Within DFT (r2SCAN), Sc2TcIn in Fm-3m is found to have a volume of 19.2 Å³/atom.

AgScS2 in P3121 was studied in DFT (r2SCAN), where its volume equals 19.8 Å³/atom.

YSc2Se3Cl3 in Pmmn was studied in r²SCAN+rVV10, where its volume equals 26.0 Å³/atom.

Within DFT (r2SCAN), LiCaPb in P-6m2 is found to have a volume of 26.0 Å³/atom.

Within DFT (r2SCAN), ordered Hf0.5Ti0.5N in P63/mmc is found to have a volume of 10.7 Å³/atom.

Within DFT (r2SCAN), MoAl11 in P-31m is found to have a volume of 15.6 Å³/atom.

Within hybrid DFT (HSE06), GaAl3N4 in Pm is found to have a volume of 10.6 Å³/atom.

Zr3P2Te in P63/mmc was studied in DFT (PBEsol), where its volume equals 19.7 Å³/atom.

pyrite-type CdSe2 in Pa-3 was studied in r²SCAN+rVV10, where its volume equals 24.4 Å³/atom.

Er5Ga3 in P63/mcm was studied in DFT (r2SCAN), where its volume equals 25.1 Å³/atom. Experimentally, Er5Ga3 (P63/mcm) has a volume of 24.96 Å³/atom (diffraction).

Within DFT (r2SCAN), Mg2Ga2Al in Fdd2 is found to have a volume of 19.0 Å³/atom.

Ba2NF in I41/amd was studied in DFT (r2SCAN), where its volume equals 23.2 Å³/atom.

CuAlSi in F-43m was studied in DFT (LDA), where its volume equals 14.4 Å³/atom.

Sr4Sb2O in I4mm was studied in r²SCANh, where its volume equals 30.6 Å³/atom.

Within DFT (r2SCAN), Be2Al2S5 in P1 is found to have a volume of 18.3 Å³/atom.

Ba2CoS3 in Pnma was studied in DFT (r2SCAN), where its volume equals 26.5 Å³/atom.

Within r²SCAN+rVV10, KTlWO4 in C2/m is found to have a volume of 18.4 Å³/atom.

Within DFT (PBEsol), LiCaCd in Imma is found to have a volume of 24.2 Å³/atom.

CsNa2NbSe4 in I-42m was studied in r²SCAN+rVV10, where its volume equals 32.4 Å³/atom.

Within DFT (r2SCAN), MgHgCd in I4mm is found to have a volume of 21.3 Å³/atom.

Within r²SCAN+rVV10, LiGeAsTe3 in P3m1 is found to have a volume of 25.7 Å³/atom.

Within DFT (r2SCAN), Sc4N3H in Pm-3m is found to have a volume of 11.4 Å³/atom.

In5Sn3 in Cmcm was studied in DFT (r2SCAN), where its volume equals 32.0 Å³/atom.

ScTiB2Cl2 in P3m1 was studied in DFT (PBEsol), where its volume equals 14.6 Å³/atom.

Li2BiInS4 in C2/c was studied in DFT (r2SCAN), where its volume equals 20.3 Å³/atom.

MgHf4C3 in R-3m was studied in DFT (r2SCAN), where its volume equals 15.3 Å³/atom.

MgGa2 in Imma was studied in DFT (PBEsol), where its volume equals 18.3 Å³/atom. Experiment gives MgGa2 (P63/mmc) a volume of 19.01 Å³/atom (diffraction).

Within DFT (r2SCAN), Cd(OH)Br in Pnma is found to have a volume of 17.4 Å³/atom.

Cs6Sb2Se7 in R3 was studied in r²SCAN+rVV10, where its volume equals 42.0 Å³/atom.

Within hybrid DFT (HSE06), Li2PbO3 in C2/c is found to have a volume of 10.6 Å³/atom.

Within DFT (PBEsol), Sc2TcAl in P4/mmm is found to have a volume of 17.7 Å³/atom.

ScNiSi in Pnma was studied in r²SCAN+rVV10, where its volume equals 14.6 Å³/atom. Experiment gives it a volume of 14.81 Å³/atom (diffraction).